- 2H-silver: SCC-DFTB (tight binding) (remark: without LO-TO splitting) highest-frequency Γ mode without LO–TO splitting 108 cm^-1
- N$_3$Sc$_4$ (space group I4/mmm, tetragonal): r²SCAN basal-plane resistivity due to electron-phonon scattering at 300 K 26.36 μΩ·cm, c-axis electron-phonon resistivity at 300 K 29.79 μΩ·cm, λ 0.257, mean free path l$_e$ of conduction electrons at 300 K 7.832 nm
- CuAlTe2 (space group I-42d), -2.4% biaxial strain in the (001) plane, other dimensions held: PBEsol+D3 elastic strain energy 13.09 meV per atom, mean biaxial stress (tension positive) -3.611 GPa
- ordered HfS$_{1.5}$Se$_{0.5}$ (space group P$\bar{3}$m1, trigonal): rVV10 ΔE$_f$ -1.6 eV/atom
- Al$_6$RuSi$_2$ (space group P$\bar{6}$2m, hexagonal): r2SCAN+SOC density of electronic states g(E) within roughly 0.2 eV on either side of the Fermi level 0.284 states/eV per atom
- ordered In$_{0.25}$Ga$_{0.75}$N (space group R3m, rhombohedral): HSE ΔE$_f$ -0.3 eV/atom
- ScSi$_2$ (scandium disilicide) (space group Cmcm, orthorhombic): LDA average volume per atom 16 A^3/atom; vs measured: ScSi2 (P6/mmm): volume 15.02 Å³/atom (diffraction)
- CaMgS$_2$ (space group R$\bar{3}$m, rhombohedral): LDA ΔE$_f$ -2.0 eV/atom
- IrMnNiV (space group Pmmm, orthorhombic), -2% uniaxial strain along [100]: GGA-PBEsol (remark: doubtful; without LO-TO splitting) highest-frequency Γ mode without LO–TO splitting 271 cm^-1
- AgNaO$_2$ (space group C2/m, monoclinic): WC (remark: doubtful: it includes the strain energy of another functional's geometry) ΔE$_f$ -0.7 eV/atom
- Sr2CoAuC (space group P4/mmm): GGA-PBEsol average volume per atom 21 A^3/atom
- Al$_2$SSi (space group I$\bar{4}$2d, tetragonal), +2% uniaxial strain along [100]: r²SCAN (remark: without LO-TO splitting) highest-frequency Γ mode without LO–TO splitting 474 cm^-1
- Mg$_2$O$_3$Zn (space group P$\bar{6}$m2, hexagonal), +2% biaxial strain in the (0001) plane: HSE calculated E$_{gap}$ 3.5 eV
- Co$_2$Ge$_2$Zr (space group I4/mmm, tetragonal), +1.6% biaxial strain in the (110) plane, other dimensions held: PET-OMat-S (machine-learned potential) (remark: without LO-TO splitting) highest-frequency Γ mode without LO–TO splitting 310 cm^-1
- Ga$_5$Mg$_2$Zn (space group Cmmm, orthorhombic): GGA-PBEsol (remark: without LO-TO splitting) highest-frequency Γ mode without LO–TO splitting 246 cm^-1
- BaN6 (space group Fddd): r²SCAN (remark: without LO-TO splitting) highest-frequency Γ mode without LO–TO splitting 2163 cm^-1